Computed values

mTASK gives alpha-oxygen a largest atomic spin magnetic moment of 0.850 Bohr magnetons.
PBEsol+SOC gives MgMnF6 in P312, trigonal a largest atomic spin magnetic moment of 2.678 Bohr magnetons and a largest single-atom μ_orb (magnitude) of 0.024 Bohr magnetons.
PBEsol gives MnTiCl6 in R-3, rhombohedral (strained +1.12% in shear between [11-20] and [0001]) a largest atomic spin magnetic moment of 4.152 Bohr magnetons, an E_strain of 0.226 meV atom⁻¹ and a shear component of the stress tensor of 0.299 GPa.
PBEsol predicts that MgNiO2 in Pmmm, orthorhombic has a largest atomic spin magnetic moment of 1.241 Bohr magnetons.
HSE06 gives Gd2Mn2O7 in C2/m a largest atomic spin magnetic moment of 6.866 Bohr magnetons.
r2SCAN gives Ba2Fe2O5 in P4/mmm (spins 90° spiral) a largest atomic spin magnetic moment of 3.654 Bohr magnetons. Experimentally, BaFeO2.5 (monoclinic vacancy-ordered perovskite, P21/c) has an ordered moment of 4.2 μB (for Fe, 300 K, neutron powder diffraction).
HSE03 predicts that spinel cadmium chromium sulfide has a largest atomic spin magnetic moment of 3.044 Bohr magnetons. In the lab, it shows an ordered moment of 3 μB (normal cubic spinel, single crystal, for Cr, 2 K, SQUID magnetometry).
PBEsol gives Ta2VFe3 in R-3m, rhombohedral (120° magnetic order) a largest atomic spin magnetic moment of 0.000 Bohr magnetons.